DFT results

Al4GaInB2P8 in Pm
functional: PET-OMat-S (machine-learned potential)
polycrystalline P-wave velocity: 7.152 km s⁻¹
aggregate shear-wave velocity V_S: 4.107 km s⁻¹
Debye temperature Θ_D from the average sound velocity: 510.2 K

hafnium titanate in I41md
functional: MACE-MPA-0 (machine-learned potential)
formation energy: -3.42 eV per atom
experiment: HfTiO4 (orthorhombic alpha-PbO2 type, disordered, Pbcn): formation enthalpy = -2034 kJ/mol (powder, 298 K, oxide-melt solution calorimetry with tabulated oxide enthalpies)

AuAgK4SbAs in Cm
functional: vdW-DF-C09
electron effective mass m*: 0.33 mₑ

Pt2SSe3 in Pm
functional: rev-vdW-DF2
cell volume per atom: 20.0 Å³/atom

SnZrSe4 in C2/m, freestanding sheet, 4-layer-thick film
functional: LDA
vacuum work function: 6.06 eV

SnSiO4 in P-421m
functional: LDA
cell volume per atom: 9.7 Å³/atom

AlGaNAs (11-20) surface in P3m1, 3.6 Å thick layer
functional: GGA-PBEsol
calculated energy gap: 2.24 eV

BiLa4Sb3 in Pm-3m, neutral point defect V_La (next to 2 Bi and 4 Sb), 32-atom simulation cell, with respect to the elemental phases
functional: GGA-PBE
formation energy E_f: 5.15 eV

MoWS4 in Pm, freestanding sheet, 2-layer-thick film
functional: optB88-vdW
remark: doubtful
EA: 4.43 eV

ScNaSTe (11-20) surface in R3m, 6.0 Å thick layer
functional: GGA-PBEsol
calculated energy gap: 0.91 eV

NaK in Pm-3m
functional: PW91
density of electronic states g(E) within roughly 0.4 eV on either side of the Fermi level: 0.605 states/eV per atom

GaInAsBi in P3m1
functional: PET-OMat-S (machine-learned potential)
cell volume per atom: 31.6 Å³/atom

WNbN2I2 in Cm, freestanding sheet, 1 layer thick
functional: PBE+D3(BJ)
remark: doubtful: the cells may differ in a second way, such as a distortion that only some of them made, so their differences needn't come from the stated change
density of electronic states g(E) within roughly 0.2 eV on either side of the Fermi level: 0.416 states/eV per atom

Ti3LiSe6 in P-3m1, neutral point defect V_Se (site 1 of 3), 30-atom simulation cell, with respect to the elemental phases
functional: PET-OMAD-S (machine-learned potential)
remark: doubtful: it includes the strain energy of another functional's geometry
formation energy E_f: 2.64 eV

MnCd2S3 (010) surface in Imm2, 6.0 Å thick layer
functional: GGA-PBEsol
specific surface energy: 0.47 J m-2

MoWSi4 (010) surface in Cmmm, 7.8 Å thick layer
functional: PET-OMAD-S (machine-learned potential)
specific surface energy: 2.46 J m-2

Mo2S3Se in P21/m
functional: r2SCAN+D3(BJ)
cell parameter a: 5.541 Å
lattice parameter b: 3.201 Å
cell length c: 12.55 Å

TaTe2 in P63/mmc
functional: PBE+D3(BJ)
density of electronic states g(E) within roughly 0.4 eV on either side of the Fermi level: 0.668 states/eV per atom

AlSc2 (10-10) surface in P63/mmc, 4.2 Å thick layer
functional: r²SCAN
mean nearest-neighbour distance: 2.849 Å
film thickness t from the outermost nuclear positions: 3.133 Å
shortest interatomic distance: 2.730 Å

PtZrSe3Te in P3m1, neutral point defect V_Se (site 2 of 3), 24 atoms/cell
functional: r2SCAN+D3(BJ)
average outward relaxation of the first-neighbor shell around the defect: 0.106 Å
maximum host-atom displacement Δr_max: 0.152 Å

Pb2SrF6 in P-3m1
functional: WC
remark: doubtful: it includes the strain energy of another functional's geometry
formation energy: -2.87 eV per atom

Al3Cu (010) surface in C2/m, 8.3 Å thick layer
functional: GGA-PBEsol
vacuum work function: 4.11 eV

palladium in Fm-3m, point defect Pt_Pd, 1 of 27 replaced
functional: GGA-PBEsol
substitution energy: -0.09 eV

Cr2ZrN3 in Fmmm, neutral point defect V_N (next to 5 Cr and 1 Zr), 24-atom simulation cell, with respect to the elemental phases
functional: PET-OMat-S (machine-learned potential)
formation energy E_f: 1.52 eV

Ga2Cr3Nb3 in R32
functional: GGA-PBEsol
D_calc: 8.354 g/cm^3
mean nearest-neighbour distance: 2.486 Å
cell parameter a: 6.885 Å
cell length c: 8.341 Å
mean Cr–neighbor distance (14 nearest neighbors): 2.815 Å
mean Nb–neighbor distance (14 nearest neighbors): 2.823 Å

VZrHfTe6 in Cm, freestanding sheet, 1 layer thick
functional: PBE+D3(BJ)
vacuum work function: 4.86 eV

NiBe4Si in F-43m, point defect Zn_Be, 1 of 16 replaced
functional: GGA-PBEsol
cell parameter a: 6.008 Å
⟨d_NN⟩ (dopant site, 6-fold coordination): 2.189 Å
atomic volume change ΔΩ/Ω_0: 3.848 %

silica in C2, point defect N_O (site 5 of 5), 12.5% N substitution
functional: r²SCAN
cell parameter a: 6.877 Å
lattice parameter b: 7.594 Å
cell length c: 6.922 Å
⟨d_NN⟩ (dopant site, 2-fold coordination): 1.682 Å
atomic volume change ΔΩ/Ω_0: 3.218 %

Al3PAs2 in P3m1, neutral Al vacancy (site 6 of 6), 36-atom cell
functional: GGA-PBE
average outward relaxation of the first-neighbor shell around the defect: -0.162 Å
maximum host-atom displacement Δr_max: 0.225 Å

InGaSb2 in Cm
functional: GGA-PBEsol
density of electronic states g(E) within roughly 0.2 eV on either side of the Fermi level: 0.394 states/eV per atom

InMo3Se3 (10-10) surface in P63/m, 15.2 Å thick layer
functional: GGA-PBE
calculated energy gap: 0.00 eV
experiment: bulk InMo3Se3 (P63/m): band gap = 0 eV (a metal, no gap)

GaAl5N4As2 in P3m1, neutral As vacancy (site 1 of 2), 36-atom cell
functional: GGA-PBE
average outward relaxation of the first-neighbor shell around the defect: -0.346 Å
maximum host-atom displacement Δr_max: 0.389 Å